At the DFT-LDA level, SnPbP2 (space group P3m1) shows a theoretical minimum direct band gap of 0.604 eV.
At the DFT (PBE) level, AlBNP (space group P3m1) (biaxial ε_∥ = -2%, (0001) plane) shows an a of 3.110 Å, a c-axis lattice parameter of 5.362 Å, a ρ of 3.061 g/cm^3, a mean nearest-neighbour distance of 1.761 Å, a shortest P–X distance (X in the first shell) of 1.951 Å and a longest P–neighbour distance in the first coordination sphere of 1.951 Å.
At the rev-vdW-DF2 level, ZnPbO2 (space group P4mm) shows a VRH shear modulus G of 14.84 GPa, a Hill Young's modulus E_H of 39.84 GPa, a second-order elastic constant C11 of 117.0 GPa, a second-order elastic constant C12 of 114.4 GPa and a second-order elastic constant C13 of 20.36 GPa.
At the DFT (PBEsol) level, ordered Hf0.8Zr0.2N (space group R-3m) (biaxially strained by +3% in the (010) plane, cell otherwise fixed) shows an electronic density of states near the Fermi level (within about 0.2 eV) of 0.324 states/eV per atom, a strain-induced change in total energy of 39.73 meV/atom and an average in-plane stress (σ_xx + σ_yy)/2 (tensile > 0) of 17.41 GPa.
According to r2SCAN+rVV10, MoTaS3Se (space group P3m1) (biaxial ε_∥ = +1.6%, (0001) plane) has a volume per atom of 20.0 A^3/atom.
At the DFT (PBEsol) level, MoCoGe2 (space group P21) ([010] axis strained uniaxially by -1%) shows a volume per atom of 13.7 A^3/atom.
At the mBJ level, LiZnP (space group F-43m) shows an electron effective mass of 0.34 m_0.
At the SevenNet-0 (machine-learned potential) level, Ge5Si (space group Imm2) (+1% biaxial strain in the (001) plane, other dimensions held) shows a frequency of the lowest Γ-point optical mode (negative values denote imaginary frequencies) of 69.58 cm-1.
At the r2SCAN meta-GGA level, NiFeO2 (space group R-3m) shows a net magnetization of 1.50 μB/atom.
At the DFT (PBE) level, ilmenite FeTiO3 shows a volume per atom of 10.5 A^3/atom. Experimentally, it has a volume of 10.53 Å³/atom (diffraction).
At the DFT (PBE) level, Zr2ScAuO6 (space group Pmm2) shows a theoretical minimum direct band gap of 1.800 eV.
At the HSE06 hybrid DFT level, a sheet of Ge2MoCrTe6 shows a largest local magnetic moment (spin contribution) of 3.389 μ_B.
At the DFT (PBE) level, NiCo2Fe (space group P4/mmm) (biaxial ε_∥ = +1%, (100) plane) shows an electronic density of states near the Fermi level (within about 0.2 eV) of 0.876 states/eV per atom, a mean Fermi velocity ⟨v_F⟩ of 3.163 10⁵ m/s, a spin polarization P close to the Fermi level of -60.36 % and a largest local magnetic moment (spin contribution) of 2.651 μ_B.
According to GFN1-xTB (tight binding), ordered WS1.75Se0.25 (space group Pm) (ε = +1% along [010], all other strain components zero) has an electron effective mass of 0.61 m_0.
At the PBE+U level, Ba2CoSi2O7 (space group P-421m) shows a volume per atom of 15.7 A^3/atom. Experiment gives it a volume of 14.85 Å³/atom (293 K, diffraction).
According to DFT-LDA, Pd2CoFe (space group Cmmm) has a net magnetization of 1.39 μB/atom.